tetragonal Ba2 Cd1 Mn1 O4 in P4/mmm (+2.4% (001) biaxial strain) was studied in DFT (PBE), where its density of electronic states g(E) within roughly 0.4 eV on either side of the Fermi level equals 0.146 states/eV per atom and its largest atomic spin magnetic moment equals 2.679 μ_B.
Within r²SCAN+rVV10, trigonal Co1 Ni7 Si4 in P-3m1 is found to have an atomic volume of 10.5 Å3/atom.
Within DFT (r2SCAN), orthorhombic Hf2 Mo1 Si4 Ti1 in Pmmm (at a pressure of 12 GPa) is found to have an atomic volume of 14.7 Å3/atom.
trigonal Al4 As5 Ga2 N1 in P3m1 was studied in PET-OMAD-S (machine-learned potential) (remark: without LO-TO splitting), where its maximum zone-center phonon frequency (no LO-TO splitting) equals 697 cm^-1.
Within DFT (PBE), MoSi2-type Au2Al in I4/mmm (remark: doubtful: it includes the strain energy of another functional's geometry) is found to have a formation energy of -0.34 eV/atom. When Au2Al (γ) is measured, the formation enthalpy is -104.7 kJ/mol.
Within DFT (PBEsol), rhombohedral O3 Si1 Zn1 in R32 is found to have an isotropic shear modulus μ (Hill approximation) of 87.37 GPa, a Young's modulus (Voigt–Reuss–Hill average) of 232.8 GPa, a C11 of 367.1 GPa, a C12 of 219.3 GPa and a C13 of 119.2 GPa.
Within MACE-MPA-0 (machine-learned potential), tetragonal Ba1 Hf2 O6 Pb1 in P4/mmm (-1.5% (001) biaxial strain) is found to have an E_strained − E_unstrained of 7.569 meV atom⁻¹ and an average in-plane stress (tensile positive) of -5.695 GPa.
Within DFT (PBEsol), zinc-blende ZnS in F-43m (remark: doubtful: it includes the strain energy of another functional's geometry) is found to have a formation energy of -0.81 eV/atom. Experiment gives it a formation enthalpy of -49.2 kcal/mol (zinc blende, 298 K).
tetragonal ordered CdSe0.5Te0.5 in P-4m2 was studied in PET-OMat-S (machine-learned potential), where its total energy with respect to the R3m structure equals -4.42 meV atom⁻¹.
Within PBE+D3(BJ), trigonal S3 Se1 Sn1 Ti1 in P3m1 is found to have a formation energy of -0.88 eV/atom.
InTe in Fm-3m (at 4.5 GPa) was studied in PBE+D3, where its density of electronic states g(E) within roughly 0.2 eV on either side of the Fermi level equals 0.426 states/eV per atom.
Within DFT (r2SCAN), In1 Sb1 (+2.4% uniaxial deformation along [111]) is found to have an atomic volume of 35.7 Å3/atom. In the lab, unstrained In1 Sb1 (F-43m) shows a volume of 33.98 Å³/atom (diffraction).
trigonal ordered Ga0.5Al0.5N in P3m1 ((0001) plane strained biaxially by +3%, remaining dimensions unchanged) was studied in vdW-DF2, where its conduction-band effective mass equals 0.22 mₑ.
Within revTPSS, MnP-type PdGe in Pnma (+2% (010) biaxial strain) is found to have a density of electronic states g(E) within roughly 0.2 eV on either side of the Fermi level of 0.297 states/eV per atom.
Within DFT (LDA), rhombohedral Bi1 Sb3 Se3 Te3 in R3m (at a pressure of 1.5 GPa) is found to have an atomic volume of 28.0 Å3/atom.
Within rSCAN, rock-salt BaSe in Fm-3m is found to have an atomic volume of 36.9 Å3/atom. In the lab, BaSe (Fm-3m) shows a volume of 35.94 Å³/atom (diffraction).